Simulation summary

Q: What does PBEsol give for Zr₅Te₄ [I4/m] (+1% uniaxial deformation along [100])?
A: The volume is 24 Å³/atom.
Experiment gives unstrained Zr5Te4 (I4/m) a volume of 24.74 Å³/atom (293 K, diffraction).

Task: estimate the PET-MAD-S 1.6 (machine-learned potential) result for AuCuIn₂Si₄ [P3m1] (remark: without LO-TO splitting).
Answer: highest zone-center phonon 290 cm-1

Q: What does LDA give for SnPbAs₂ [R3m]?
A: The volume is 24 Å³/atom.

Task: estimate the PET-OMat-S (machine-learned potential) result for TaNbZn₄Tl₂ [P4/mmm].
Answer: volume 18 Å³/atom

Task: estimate the WC result for H₃GaNF₃ [Aem2] (+2.25% (010) biaxial strain, out-of-plane dimension fixed).
Answer: electron effective mass 0.56 m_e

Q: What does SevenNet-0 (machine-learned potential) give for OsP [Pnma]?
A: The formation energy is -0.4 eV/atom.

Q: What does PET-OMat-S (machine-learned potential) give for Y₃Ge₇ [Cmmm] ((001) in-plane biaxial strain of +2.4%)?
A: The volume is 21 Å³/atom.

Q: What does PET-OMat-S (machine-learned potential) give for NbMnGaC [P6̄m2]?
A: The bulk modulus is 148 GPa.